DFT results

crystal & symmetry & system & functional & remark & result & measured \\
\hline
Ta2Nb5 & I4/mmm & - & PBEsol & - & lowest optical phonon at the zone centre (negative if imaginary) 33.97 cm⁻¹ & - \\
BaSrPt2Ge6 & Amm2 & - & PET-OMat-S (machine-learned potential) & - & lowest optical phonon at the zone centre (negative if imaginary) 74.06 cm⁻¹ & - \\
chalcopyrite silver indium ditelluride & - & -2.4% biaxial strain in the (100) plane & LDA & - & volume 31.5 Å³ per atom & unstrained AgInTe2 (I-42d): volume = 33.02 Å³/atom (diffraction) \\
Mg2Zn3S4Te & R3m & -0.75% biaxial strain in the (0001) plane & GW (G0W0 from r2SCAN) & - & theoretical band gap 1.65 eV & - \\
YAuAgAl & F-43m & - & PET-OMat-S (machine-learned potential) & - & formation energy -0.55 eV per atom & - \\
HfZrSi & P4/nmm & - & N12 & - & formation energy -0.79 eV per atom & - \\
CaHf2Pt3 & P4/mmm & - & OFR2 & doubtful: it includes the strain energy of another functional's geometry & formation energy -1.03 eV per atom & - \\
Mg4InGaP2N8 & Pm & - & PBEsol & - & elastic Debye temperature 647.0 K & - \\
Ta2Ti3C2N3 & P-6m2 & - & vdW-DF-cx & - & formation energy -1.03 eV per atom & - \\
BaSn2N2 & R-3m & - & HSE06+D3(BJ) & - & theoretical band gap 0.36 eV & - \\
Ca5Cu & P4/mmm & - & LDA & - & volume 32.8 Å³ per atom & - \\
NiCoS2 & R-3m & - & PBEsol+SOC & - & net magnetic moment 0.17 μB per atom & - \\
CdI2-type silicon(IV) sulfide & P-3m1 & - & rev-vdW-DF2 & - & theoretical band gap 1.32 eV & - \\
Zr4Cu & I4/mmm & - & MACE-MPA-0 (machine-learned potential) & without LO-TO splitting & highest zone-center phonon frequency 160 cm⁻¹ & - \\
AgY2 & P4/mmm & on the lattice of MgY2 & PBEsol & - & resistivity at 300 K 49.4 μΩ cm & - \\
BaLaCu2Ge2 & P-3m1 & - & PET-OMat-S (machine-learned potential) & - & shear modulus (Hill average) 19.52 GPa; Young's modulus (Hill average) 52.55 GPa; elastic constant C11 90.59 GPa; elastic constant C12 52.85 GPa; elastic constant C13 43.69 GPa; elastic constant C33 63.86 GPa & - \\
MoNb2Si2 & P4/mbm & - & PBEsol & - & lowest optical phonon at the zone centre (negative if imaginary) 129.5 cm⁻¹; resistivity from phonons at 300 K (in the basal plane) 34.40 μΩ cm; resistivity from phonons at 300 K (along c) 60.84 μΩ cm; electron-phonon coupling constant λ 0.524; electrons' mean free path at 300 K 3.678 nm & - \\
PdFeOTe & P4/nmm & at 4.5 GPa & PBEsol+DMFT & - & largest lasting moment of a d shell in the paramagnet 2.950 μB; largest instantaneous moment of a d shell 3.121 μB & - \\
Ta2AgBr12 & P-1 & - & r²SCAN & - & density of states within about 0.4 eV of the Fermi level 0.288 states/eV per atom & - \\
Lu6CoO12 & R-3 & - & SevenNet-l3i5 (machine-learned potential) & without LO-TO splitting & highest zone-center phonon frequency 577 cm⁻¹ & - \\
In4NP2Bi & P3m1 & - & HSE06 & - & volume 25.5 Å³ per atom & - \\
Mg2SSe & R-3m & -2% biaxial strain in the (0001) plane & PBEsol & - & energy relative to the unstrained cell 8.191 meV/atom; mean in-plane stress, positive in tension -3.294 GPa & - \\
TaW3 & Immm & +1% biaxial strain in the (001) plane & EAM (force field) & - & energy relative to the unstrained cell 4.816 meV/atom; mean in-plane stress, positive in tension 4.630 GPa & - \\
Ta2Se & P4/nmm & - & LDA & - & volume 18.0 Å³ per atom & volume = 18.67 Å³/atom (diffraction) \\